{"formula": "Al₂Mo₃C", "sg": "P4₁32", "case": "-1.6% uniaxial strain along [111]", "xc": "GGA-PBEsol", "volume [Å³/atom]": 13.2}
{"formula": "CrLiKO₄", "sg": "I4̄", "case": "+2% biaxial strain in the (001) plane", "xc": "r2SCAN meta-GGA", "electron effective mass [m_e]": 4.37}
{"formula": "MgNbCo4Ga2", "sg": "P4/mmm", "xc": "GGA-PBEsol", "formation energy [eV/atom]": -0.27}
{"formula": "HgCu₂SiSeS₂Te", "sg": "Cm", "xc": "BEEF-vdW", "volume [Å³/atom]": 23.5}
{"formula": "Pb₆SSe₄Te", "sg": "P3m1", "xc": "PET-OMat-S (machine-learned potential)", "formation energy [eV/atom]": -0.53}
{"formula": "Ga2Al4N5P", "sg": "P3m1", "xc": "GGA-PBEsol", "volume [Å³/atom]": 12.0}
{"formula": "Ba₄Se₃", "sg": "C2/m", "case": "on the lattice of Sr4Se3", "xc": "optPBE-vdW", "density of states within about 0.2 eV of the Fermi level [states/eV per atom]": 0.606}
{"formula": "CdHgSTe", "sg": "R3m", "case": "+2% biaxial strain in the (0001) plane, other dimensions held", "xc": "SG4", "remark": "without LO-TO splitting", "highest zone-center phonon [cm-1]": 247}
{"formula": "Pt₃Cr", "sg": "I4/mmm", "case": "spins alternating (001) planes", "xc": "r2SCAN meta-GGA", "calculated band gap [eV]": 0.00}
{"formula": "CH₆F₆N₃Bi", "sg": "R3̄m", "xc": "MS-B86bl", "remark": "doubtful: it includes the strain energy of another functional's geometry", "formation energy [eV/atom]": -0.91}
{"formula": "SrHfTeO6", "sg": "P312", "xc": "GGA-PBEsol", "remark": "without LO-TO splitting", "highest zone-center phonon [cm-1]": 673}
{"formula": "Ge2CdBr6", "sg": "P-31m", "xc": "DFT-LDA", "elastic constant C33 [GPa]": 39.80, "elastic constant C44 [GPa]": 13.54, "Poisson's ratio (Hill average)": 0.310}
{"formula": "LaB₆ (lanthanum hexaboride)", "sg": "P4/mmm", "case": "on the lattice of PuB6", "xc": "r2SCAN meta-GGA", "density of states within about 0.4 eV of the Fermi level [states/eV per atom]": 0.129, "shear modulus (Hill average) [GPa]": 151.0, "Young's modulus (Hill average) [GPa]": 361.9, "elastic constant C11 [GPa]": 531.1, "elastic constant C12 [GPa]": 34.57, "elastic constant C13 [GPa]": 34.66, "measured": "unstrained LaB6 (Pm-3m): Young's modulus = 400 GPa"}
{"formula": "CuLuBaS₂Se", "sg": "Cmcm", "case": "on the lattice of BaLaCuS2Se", "xc": "GGA-PBEsol", "electron effective mass [m_e]": 0.58}
{"formula": "Ga₂Co₂Se₅", "sg": "P3̄m1", "case": "at 3 GPa", "xc": "v2-sregTM", "spin polarisation near the Fermi level [%]": 99.58, "largest spin moment on one atom [μB]": 1.107}
{"formula": "Bi₂Ga₂In₂AsSb", "sg": "C2", "xc": "PET-OMat-S (machine-learned potential)", "bulk modulus [GPa]": 37}
{"formula": "Cu2In2SnSb", "sg": "R3m", "xc": "GGA-PBEsol", "bulk modulus [GPa]": 74}
{"formula": "Ni₂CoPtSi₈", "sg": "R3̄m", "case": "at 6 GPa", "xc": "HSE06 hybrid DFT", "calculated band gap [eV]": 0.00}
{"formula": "Ni₂Pt₂PdMn", "sg": "P2/m", "xc": "GGA-PBEsol", "density of states within about 0.4 eV of the Fermi level [states/eV per atom]": 1.299, "largest spin moment on one atom [μB]": 3.516}
{"formula": "Sn₂TiIn₃O₆", "sg": "C2/m", "case": "C2/m order with 56% unlike pairs", "xc": "vdW-DF2", "density of states within about 0.4 eV of the Fermi level [states/eV per atom]": 0.192}
{"formula": "Sn₆AgNi₂", "sg": "C2/m", "case": "+0.75% biaxial strain in the (001) plane", "xc": "vdW-DF-cx", "density of states within about 0.2 eV of the Fermi level [states/eV per atom]": 0.464}
{"formula": "Pd₂GdP₂", "sg": "I4/mmm", "xc": "r2SCAN meta-GGA", "remark": "doubtful: it includes the strain energy of another functional's geometry", "formation energy [eV/atom]": -1.00}
{"formula": "Heusler GaNi₂Ti", "xc": "r2SCAN meta-GGA", "density [g/cm³]": 7.850, "mean distance to the nearest neighbour [Å]": 2.527, "lattice constant a [Å]": 5.837, "mean distance from the Ni site to its 8 nearest neighbours [Å]": 2.527, "measured": "a = 5.88 Å (diffraction)"}
{"formula": "C", "sg": "C2/m", "case": "+1% uniaxial strain along [100]", "xc": "SCC-DFTB (tight binding)", "electron effective mass [m_e]": 0.84, "measured": "unstrained C (diamond, Fd-3m): electron mass = 0.386 m_e (single crystal, conductivity, time-resolved cyclotron resonance)"}